DFT results

compound & symmetry & system & functional & remark & result & experiment \\
\hline
VCoNiSi₆ & I4mm & - & MACE-MPA-0 (machine-learned potential) & - & mean atomic volume 13.9 Å³ per atom & - \\
CuGaSSe & Cc & - & PET-OMat-S+D3(BJ) (machine-learned potential) & - & mean atomic volume 20.0 Å³ per atom & - \\
InGaAl₂Sb₄ & P4̄m2 & - & DFT-PBE & without LO-TO splitting & maximum zone-center phonon frequency (no LO-TO splitting) 314 cm^-1 & - \\
Mn3GaN & Pm-3m & - & DFT-PBEsol & - & length of lattice vector a 3.726 angstrom; density ρ 7.979 g/cc; average nearest-neighbor distance 2.017 angstrom & a = 3.888 Å (295 K) \\
Mn8Fe4B & Fd-3m & - & DFT-PBE & - & length of lattice vector a 10.76 angstrom & - \\
NbSiC₂ & P3m1 & biaxially strained by -2.4% in the (0001) plane & LAK & - & computed energy band gap 0.00 eV & - \\
Cu2ZnSnS4 & I-4 & +1% uniaxial strain along [001] & GLLB-SC & - & computed E_g^dir 1.174 eV & - \\
Zn6S3Te2Se & P31m & - & PET-OMAD-S (machine-learned potential) & without LO-TO splitting & maximum zone-center phonon frequency (no LO-TO splitting) 300 cm^-1 & - \\